Calculated properties

* Zr₃MoC₄ (No. 166), neutral O interstitial defect, supercell size: 32 atoms, reference: pure elements: r2SCAN formation energy 0.48 eV
* V₂RuCoSi₂ (No. 31): BLYP density of states within about 0.4 eV of the Fermi level 0.936 states/eV per atom
* Be3CdS3Se (R3m), (11-20) surface, 9.0 Å film: HSE03 electron affinity 3.37 eV
* alpha-SnO: LDA volume 16.7 Å³/atom [experimental value: volume 17.48 Å³/atom (diffraction)]